DFT results

TM gives R-Nb2O5 (space group C2/m) (-2% uniaxial strain along [010]) a calculated E_gap of 2.52 eV. As measured, Nb2O5 (phase not stated) has a band gap of 3.4 eV (n-type). DFT-HSE06 gives Ag2SnSb2 (space group R-3m) (remark: doubtful: it includes the strain energy of another functional's geometry) a formation energy per atom of 0.18 eV/atom. HISS gives MoNi5 (space group P-62m) (remark: without LO-TO splitting) an ω_max(Γ) of 301 1/cm. DFT-r2SCAN gives BaSrN2Cl (space group P-1) a volume of 21.7 Å^3/atom. DFT-HSE06 gives ordered Cs0.5K0.25Rb0.25AuSe (space group Imm2) (ε_[100] = +1%, uniaxial) a calculated minimum vertical band gap of 2.892 eV. DFT-PBEsol gives ordered PbSnSe0.5Te1.5 (space group R3m) a C44 of 48.28 GPa, a ν (Hill average) of 0.244, a vL (polycrystal) of 3.408 km/s, a transverse wave speed cT in a polycrystalline solid of 1.982 km/s and a Debye characteristic temperature from elastic data of 208.6 K. PET-OMat-S (machine-learned potential) gives BeCd2Se3 (space group Cc) an incompressibility of 52 GPa. optB88-vdW gives SnGe5C2 (space group R3m) a formation energy per atom of 0.51 eV/atom. DFT-PBEsol gives ordered Cs0.5Rb0.5Br (space group P-3m1) (superlattice with a 2 + 2 repeat) an average ε∞ of 2.648, a directionally averaged long-wavelength refractive index of 1.627 and an extraordinary minus ordinary refractive index of 0.040. PET-OMat-S (machine-learned potential) gives ZrNbMo2N4 (space group Pmm2) an incompressibility of 306 GPa. DFT-PBEsol gives Ga2SiO5 (space group Pnnm) a hole effective mass (harmonic mean over directions) of 4.061 m0, a G_VRH of 66.96 GPa, a Young's modulus E in the Hill approximation of 172.6 GPa, an ω_max(Γ) of the simulation cell of 1037 1/cm, a ν (Hill average) of 0.289 and a vL (polycrystal) of 7.173 km/s. DFT-r2SCAN predicts that PbGe2Te3 (space group Cm) (-1% biaxial strain parallel to (001)) (remark: without LO-TO splitting) has an ω_max(Γ) of 154 1/cm. DFT-r2SCAN predicts that CaIr2As2 (space group I4/mmm) has a formation energy per atom of -0.63 eV/atom. WC predicts that KNa2As (space group R3m) has a volume of 31.8 Å^3/atom. DFT-r2SCAN predicts that ordered In0.4Ga0.2Al0.4P (space group I-4m2) (remark: without LO-TO splitting) has an ω_max(Γ) of 442 1/cm. DD-PBE0 gives ZnTa2O6 (zinc tantalate) (space group Imm2) a calculated E_gap of 4.74 eV. Experiment gives ZnTa2O6 (Pbcn) a band gap of 4.36 eV. DFT-r2SCAN predicts that ordered Cd0.5Hg0.5BeTe2 (space group P3m1) has a formation energy per atom of -0.32 eV/atom. DFT-PBEsol gives InS (indium monosulfide) (space group Pnnm) (-3.6% biaxial strain parallel to (100)) a volume of 23.2 Å^3/atom. As measured, unstrained InS (Pnnm) has a volume of 23.29 Å³/atom (diffraction). SevenNet-0 (machine-learned potential) gives BaMgIn3 (space group I-4m2) (-1% biaxial strain parallel to (001)) an elastic strain energy of 0.654 meV/atom and a mean in-plane normal stress in the tension-positive convention of -0.341 GPa. AM05 predicts that Ag2InSnSb2 (space group R3m) (ε_[0001] = -2.25%, uniaxial) has a density of electronic states g(E) within roughly 0.2 eV on either side of the Fermi level of 0.386 states/eV per atom. MACE-MPA-0 (machine-learned potential) gives KAlSeTe (space group I212121) (+1.2% uniaxial strain along [010]) an elastic strain energy of 0.513 meV/atom and a σ_uniaxial (tensile > 0) of 0.415 GPa. MS-B86bl predicts that ScCo3Al4 (space group Im-3m) (remark: doubtful: the cell and its end members may not have kept one structure) has an E_mix (ref. ScAl and CoAl, both Pm-3m) of 397.8 meV/atom. r²SCAN+D4 predicts that CsInO2 (space group R-3m) has an average electron effective mass of 0.31 m0. r²SCAN+D3(BJ) gives Ca2PbBr6 (space group C2/m) (+1.2% biaxial strain in the (001) plane) an elastic strain energy of 0.883 meV/atom and a mean in-plane normal stress in the tension-positive convention of 0.347 GPa.